First-principles data

Measurements on Al2O3 (C2/m) find a band gap of 7.4 eV (θ). We ran PW91 on θ-Al2O3 (space group C2/m) and found that its calculated band gap E_g is 4.35 eV.

We ran HSE06 on NaLaTi₂O₆ (space group I-42m) (+2.4% biaxial (001) strain at constant perpendicular cell length) and found that its calculated band gap E_g is 3.38 eV.

When Al₄P₃As (space group Amm2) is calculated with GW (G0W0@PBE), the calculated band gap E_g is 2.05 eV.

When BaSrZr₂O₆ (space group Amm2) (applied [010]–[001] shear of +3%) is calculated with HSE06@PBE, the calculated band gap E_g is 5.24 eV.

When WMoN₂ (space group P6₃/mmc) (+3% biaxial (0001) strain at constant perpendicular cell length) is calculated with rSCAN, the calculated band gap E_g is 0.00 eV.

When La₂SSe₂ (space group P-6m2) (-1.2% (10-10) biaxial strain) is calculated with GW (G0W0@PBE), the calculated band gap E_g is 1.99 eV.

When BiLaO₃ (space group R3c) is calculated with vdW-DF-C09, the calculated band gap E_g is 3.04 eV.

We ran HSE06@PBE on InGa₂P₃ (space group Imm2) (8 GPa) and found that its calculated band gap E_g is 2.02 eV.

We ran HSE06 on Ba2SrTi3O9 (space group P4/mmm) (+1% uniaxial strain along [001]) and found that its calculated band gap E_g is 3.11 eV.

We ran HSE06 on TlO₄Cl (space group F-43m) (+3% (001) biaxial strain) and found that its calculated band gap E_g is 6.21 eV.

We ran LDA (VWN) on WMoSiN (space group Pmm2) and found that its calculated band gap E_g is 0.00 eV.

We ran HSE06@PBE on Suzuki phase Li₆MgF₈ and found that its calculated band gap E_g is 10.73 eV.

We ran HSE06 on a freestanding sheet of BiSbSeTe₂ and found that its calculated band gap E_g is 1.10 eV.

We ran PBE+D3(BJ) on InGa₃TeSe₃ (space group P3m1) (+1.5% (0001) biaxial strain) and found that its calculated band gap E_g is 0.15 eV.

We ran HSE06@PBE on Ge5SiN8 (space group F-43m) (+1.5% uniaxial strain along [111]) and found that its calculated band gap E_g is 3.07 eV.

We ran WC on Au₂In₃Sb (space group R3m) and found that its calculated band gap E_g is 0.00 eV.

We ran GW (G0W0@PBE) on GeSi₅ (space group P3m1) (3 GPa) and found that its calculated band gap E_g is 0.90 eV.

When CaMg₂Sb₂ (space group P-3m1) (-1.2% (10-10) biaxial strain) is calculated with PBE0@PBE, the calculated band gap E_g is 1.79 eV.

We ran LDA on ZnSnO₂ (space group P2₁/m) and found that its calculated band gap E_g is 1.09 eV.

When CaPbTi₂O₆ (space group P4mm) (2.5 GPa) is calculated with PBE, the calculated band gap E_g is 2.03 eV.

We ran HSEsol on a sheet of InSe and found that its calculated band gap E_g is 2.50 eV.

When a freestanding sheet of ZrSe₂ is calculated with GLLB-SC, the calculated band gap E_g is 1.12 eV.

When Ba₂AgAuAs₂ (space group P-6m2) is calculated with revPBE, the calculated band gap E_g is 0.00 eV.

We ran LDA on HfTiB2 (space group P21/m) (+1% biaxial strain in the (001) plane, other dimensions held) and found that its calculated band gap E_g is 0.00 eV.

Experiment gives WMoS2Se2 (alloy, P63/mmc) an optical gap of 1.74 eV (nanostructure, UV-Vis absorbance). We ran GW (G0W0@PBE) on WMoS₂Se₂ (space group P-6m2) (-1.5% (0001) biaxial strain) and found that its calculated band gap E_g is 1.28 eV.

When Rb₂GeS₃ (space group C2/m) (+4.5% biaxial (001) strain at constant perpendicular cell length) is calculated with PBEsol, the calculated band gap E_g is 2.24 eV.

When rocksalt CuO is calculated with rev-vdW-DF2, the calculated band gap E_g is 0.00 eV.

In the lab, SiO2 (phase not stated) shows a band gap of 9.0 eV (300 K). When SiO2 (space group P6422) is calculated with PBE+D3, the calculated band gap E_g is 5.65 eV.

We ran PBE on GaTaAs₂I₂ (space group Pm) (1 GPa) (remark: doubtful: so small a gap may close between the k-points) and found that its calculated band gap E_g is 0.04 eV.

In experiments on CdTe (F-43m), the band gap is 1.45 eV (cubic). When zincblende CdTe is calculated with PBE, the calculated band gap E_g is 0.61 eV.

We ran LAK on GaPb3 (space group Fm-3m) and found that its calculated band gap E_g is 0.00 eV.

We ran HSE06 on ScIn₂GaN₄ (space group P3m1) (+2.4% (0001) biaxial strain) and found that its calculated band gap E_g is 1.73 eV.